First-principles data

Task: estimate the DFT-PBE result for ilmenite-type sodium niobate (10-11) (thickness t = 4.5 Å).
Answer: calculated lowest direct band-gap energy E_dir 3.948 eV
As measured, bulk NaNbO3 (Pbcm) has a smallest direct gap of 4.45 eV (295 K, spectroscopic ellipsometry).

Q: What does DFT-PBEsol give for Rh3Co4Ru5 (space group C2, monoclinic)?
A: The average nearest-neighbor distance around Co (CN = 12) is 2.579 angstrom and the average nearest-neighbor distance around Ru (CN = 12) is 2.592 angstrom.

Task: estimate the PBE+D3(BJ) result for an isolated sheet of HfSeTe (space group P3m1, trigonal) (4L).
Answer: cleaving energy 0.48 J/m^2

Task: estimate the rev-vdW-DF2 result for CrMoO6 (space group P21/m, monoclinic).
Answer: unit-cell parameter a 4.041 angstrom, unit cell dimension b 3.575 angstrom, unit-cell parameter c 13.65 angstrom, density ρ 4.109 g/cm^3, average nearest-neighbor distance ⟨dNN⟩ 1.710 angstrom and β angle of the conventional unit cell 90.25 °

Task: estimate the DFT-r2SCAN result for Nb at the Ti position (NbTi) in TiNiSi2 (space group Pmmm, orthorhombic) (on 1 of 8 sublattice sites) (remark: doubtful: it includes the strain energy of another functional's geometry).
Answer: energy of substitution 0.60 eV

Task: estimate the r²SCAN+rVV10 result for a neutral vacancy on the Se sublattice (VSe) (6-fold site) in rhombohedral antimony selenide (space group R-3m, rhombohedral) (35 atoms/cell) (remark: doubtful).
Answer: net spin magnetisation per cell 0.010 μ_B

Q: What does DFT-r2SCAN give for a neutral vacancy on the Al sublattice (VAl) in Cu3Al (space group Pmmm, orthorhombic) (32 atoms/cell)?
A: The density of electronic states g(E) within roughly 0.4 eV on either side of the Fermi level is 0.284 states/eV per atom.

Q: What does DFT-r2SCAN give for YTaC2 (space group R-3m, rhombohedral)?
A: The lowest q = 0 optical phonon frequency ν_opt (minus sign if imaginary) is 127.6 1/cm.

Q: What does PET-MAD-S 1.6 (machine-learned potential) give for KSbSe2 (space group P2/c)?
A: The lowest q = 0 optical phonon frequency ν_opt (minus sign if imaginary) is 24.04 1/cm.

Q: What does DFT-r2SCAN give for CdP2SnS6 (space group R-3, rhombohedral) (remark: doubtful: it includes the strain energy of another functional's geometry)?
A: The enthalpy of formation is -0.45 eV atom⁻¹.

Task: estimate the DFT-PBEsol result for monazite-type strontium chromate (001) (thickness t = 10.3 Å) (remark: doubtful).
Answer: calculated energy band gap 2.49 eV
In experiments on bulk SrCrO4 (P21/c), the band gap is 2.44 eV (powder, UV-visible diffuse reflectance).

Task: estimate the HSE06@PBE result for Al2GaB3N3P3 (space group P31m, trigonal).
Answer: calculated energy band gap 1.82 eV

Q: What does DFT-PBEsol give for a neutral In interstitial in InGa3S6 (space group R3) (30-atom cell, from the pure elements) (remark: doubtful: it includes the strain energy of another functional's geometry)?
A: The E_f is 0.69 eV.

Task: estimate the DFT-PBEsol result for BaMn2P2 (space group I4/mmm, tetragonal).
Answer: average volume per atom 17.9 Å³ per atom

Task: estimate the DFT-r2SCAN result for AlGa7As4Sb4 (space group P3m1, trigonal).
Answer: average volume per atom 25.9 Å³ per atom

Task: estimate the PBE+D3(BJ) result for a (111)-cut slab of SrBi3 (approximately 12 Å thick, with P on the outermost Bi sites) (remark: doubtful).
Answer: density of electronic states g(E) within roughly 0.2 eV on either side of the Fermi level 0.554 states/eV per atom